Computed values

ordered Ga0.25Al0.75N (Pm) was studied in r²SCAN, where its electron band mass equals 0.29 m₀.
Within mBJ, orthorhombic ZnSiN2 is found to have an electron band mass of 0.35 m₀.
Within GGA-PBE, ZrGeO4 (P-4m2) is found to have an electron band mass of 0.26 m₀.
Within GGA-PBEsol, HfZr3O8 (Amm2) (-3% biaxial strain in the (001) plane, other dimensions held) is found to have an electron band mass of 0.83 m₀.
Al2S2Te (I41md) was studied in LDA (remark: doubtful), where its electron band mass equals 0.67 m₀.
ordered Ga0.75Al0.25As0.75Sb0.25 (Pmm2) was studied in rSCAN (remark: doubtful), where its electron band mass equals 0.06 m₀.
Within GGA-PBEsol, TiGeSi4N8 (Pm) is found to have an electron band mass of 1.40 m₀.
Within TPSS, sodium manganese oxide (NaMnO2) (P-1) (remark: doubtful) is found to have an electron band mass of 2.06 m₀.
zirconium chloride (ZrCl4) (P2/c) was studied in optB88-vdW (remark: doubtful), where its electron band mass equals 2.82 m₀.
TiSi2O6 (C222) was studied in GGA-PBE (remark: doubtful), where its electron band mass equals 3.41 m₀.
Within GGA-PBEsol, Zn3InGaO6 (R3m) (at 12 GPa) is found to have an electron band mass of 0.20 m₀. In the lab, Zn3InGaO6 (R-3m) at ambient pressure shows an electron mass of 0.2 m_e (Seebeck coefficient against carrier density).
InGaScAlO6 (Cm) ((001) plane strained biaxially by +2.4%, remaining dimensions unchanged) was studied in GGA-PBEsol, where its electron band mass equals 0.32 m₀.